Computed values

1. Zn₃CaS₂Se₂ (Amm2): r2SCAN+rVV10 calculated smallest direct gap 1.644 eV
2. AgNa₂Cl₃ (Immm), +1% equibiaxial strain in (001): PBE0 calculated smallest direct gap 5.206 eV, energy relative to the unstrained structure 0.662 meV per atom, average of the two in-plane principal stresses (tension taken as positive) 0.472 GPa
3. Zn₄S₂SeTe (I4̄2m): HSE calculated smallest direct gap 2.305 eV
4. strontium titanate (SrTiO₃) (R3̄): rSCAN calculated smallest direct gap 4.132 eV; vs measured: SrTiO3 (cubic perovskite, Pm-3m): smallest direct gap = 3.75 eV
5. ordered Ba₀.₈Sr₀.₂Te (R3̄m), +1.2% strain applied along the [0001] axis: GGA-PBEsol calculated smallest direct gap 1.863 eV
6. AgCd2InS4 (I-42m): HSE calculated smallest direct gap 1.760 eV
7. SnSeS4 (P2/m), at 2 GPa: LDA (VWN) calculated smallest direct gap 1.511 eV
8. ordered AlP₀.₅Sb₀.₅ (P3m1): SCAN calculated smallest direct gap 0.660 eV
9. MgCdSTe (Pmm2), -0.75% equibiaxial strain in (100): LDA calculated smallest direct gap 0.856 eV
10. Rb4ClBr3 (Pm-3m): HSE calculated smallest direct gap 5.545 eV, hole effective mass (harmonic mean over directions) 1.561 m_e, G_Hill 7.00 GPa, E_VRH 17.84 GPa, single-crystal elastic constant C11 30.38 GPa, single-crystal elastic constant C12 4.60 GPa
11. Ga₂Al₃InN₆ (Cm), +3% equibiaxial strain in (001): HLE17 calculated smallest direct gap 2.520 eV
12. α-Sn (Fd-3m), +3% biaxial strain in the (001) plane: HSE (remark: doubtful) calculated smallest direct gap 0.433 eV; vs measured: unstrained Sn (α (gray tin), Fd-3m): band gap = 0.0 eV (zero-gap)
13. Ga₃In₄P₃As₄ (R3m), +1.5% strain applied along the [0001] axis: PBE0 calculated smallest direct gap 1.203 eV, energy relative to the unstrained structure 2.162 meV per atom, uniaxial stress (+ tensile, − compressive) 1.863 GPa
14. B₅PAsSb₃ (R3m): LAK calculated smallest direct gap 1.440 eV
15. InCuSSe (I2₁2₁2₁): HSE calculated smallest direct gap 1.081 eV; vs measured: InCuSSe (alloy, I-42d): band gap = 1.2 eV
16. Cs2NaInI4 (P2/m): r2SCANh calculated smallest direct gap 3.698 eV
17. wurtzite beryllium selenide, +4.5% shear, axes [11̄00] and [112̄0]: HSE calculated smallest direct gap 4.726 eV; vs measured: unstrained BeSe (zincblende, F-43m): smallest direct gap = 5.5 eV (direct gap at zone centre)
18. zinc-blende CdS (F-43m), -2% uniaxial strain along [110]: SOGGA11-X calculated smallest direct gap 3.831 eV; vs measured: unstrained CdS (sphalerite, F-43m): band gap = 2.4 eV
19. Ti₃Pt₃Ge₂Pb (I4̄m2): HSE calculated smallest direct gap 1.456 eV
20. Ca2InSbO6 (C2/m), +1.6% biaxial strain in the (100) plane, other dimensions held: r2SCAN+D3(BJ)-ATM calculated smallest direct gap 2.842 eV; vs measured: unstrained Ca2InSbO6 (P21/c): band gap = 4.5 eV (powder, diffuse reflectance)
21. In2TiCl6 (C2/m): LDA calculated smallest direct gap 1.389 eV
22. Li5NBr2 (Immm): HISS calculated smallest direct gap 3.978 eV
23. Cu₂MgO₄ (I4₁/a): r2SCAN+D3(BJ) calculated smallest direct gap 1.035 eV
24. Cd₄SSe₂Te (R3m), -1% equibiaxial strain in (101̄0): HISS calculated smallest direct gap 1.163 eV, energy relative to the unstrained structure 1.432 meV per atom, average of the two in-plane principal stresses (tension taken as positive) -0.790 GPa